When orthorhombic Hf2ZrGeO8 (Amm2) is calculated with DFT (PBE), the ρ_calc is 7.953 g/cm3, the avg. NN distance rNN is 1.968 Å, the a is 3.625 Å, the lattice constant b is 6.918 Å, the lattice parameter c is 10.81 Å and the mean Ge-site bond distance (CN = 4) is 1.914 Å.

When tetragonal InNaO (P4/mmm) (under biaxial strain of -2.4% in the (001) plane) is calculated with WC, the N(E) within ~0.2 eV of EF is 0.213 states/eV per atom and the Fermi velocity averaged over the Fermi surface is 5.800 10⁵ m/s.

When orthorhombic SnSi2Ge3 (Imm2) is calculated with DFT-LDA, the incompressibility is 74 GPa.

When tetragonal AgInV2O6 (P4/mmm) (external pressure of 4 GPa) is calculated with DFT (PBEsol), the a is 3.736 Å, the lattice parameter c is 7.503 Å, the ρ_calc is 6.670 g/cm3, the avg. NN distance rNN is 2.014 Å, the shortest V–neighbor distance in the first coordination shell is 1.831 Å and the longest V–neighbour distance in the first coordination sphere is 1.920 Å.

We ran PET-MAD-S 1.6 (machine-learned potential) on tetragonal Cs2LiLaCl6 (P4/mmm) and found that its Voigt–Reuss–Hill shear modulus is 11.29 GPa, its Young's modulus E in the Hill approximation is 28.47 GPa, its elastic stiffness coefficient c11 is 34.52 GPa, its elastic stiffness coefficient c12 is 10.43 GPa, its elastic stiffness coefficient c13 is 10.07 GPa and its elastic stiffness coefficient c33 is 50.47 GPa.

We ran MACE-MPA-0 (machine-learned potential) on trigonal LaYO3 (P3m1) (uniaxial strain ε = -0.75% along [1-100]) and found that its strain energy per atom is -0.090 meV/atom and its applied uniaxial stress (σ > 0 for tension) is 0.180 GPa.

We ran PET-OMat-S (machine-learned potential) on hcp Ag (P6_3/mmc) and found that its V/N is 17.8 A^3/atom. In the lab, Ag (P63/mmc) shows a volume of 17.81 Å³/atom (diffraction).

When monoclinic Ga4PAs2Sb (Cm) is calculated with PET-OMat-S (machine-learned potential) (remark: without LO-TO splitting), the highest Γ-point phonon frequency is 330 cm^-1.

We ran r2SCAN+D3(BJ) on tetragonal ordered Ga0.75Al0.25As (P-4m2) (under biaxial strain of -1% in the (001) plane) and found that its theoretical Eg^dir is 1.442 eV. As measured, Ga0.75Al0.25As (alloy, F-43m) has a band gap of 1.81 eV (film, 300 K, direct, reflectivity).

We ran PET-OMAD-S (machine-learned potential) on trigonal Cr2WMoN4 (P3m1) (under biaxial strain of +0.8% in the (0001) plane) and found that its V/N is 9.0 A^3/atom.

When trigonal MgCdZn2O4 (P3m1) is calculated with DFT (PBE), the ΔHf is -1.60 eV/atom.

We ran DFT-LDA on monoclinic GeSi5 (C2/m) (uniaxial strain ε = -1.5% along [010]) and found that its V/N is 19.9 A^3/atom.

When cubic Pb2SnTiO6 (Fm-3m) (under biaxial strain of -2.25% in the (001) plane) is calculated with r2SCAN0, the theoretical Eg^dir is 5.173 eV.

When a sheet of Ge4SSeTe2 is calculated with GLLB-SC, the directionally averaged hole effective mass (harmonic mean) is 0.162 m_0.

We ran DFT (PBE) on hexagonal Na2CdSnO4 (P-6m2) and found that its directionally averaged hole effective mass (harmonic mean) is 3.777 m_0.

When InBAsBi (R3m) is calculated with PET-OMat-S (machine-learned potential) (remark: doubtful: it includes the strain energy of another functional's geometry), the ΔHf is 0.18 eV/atom.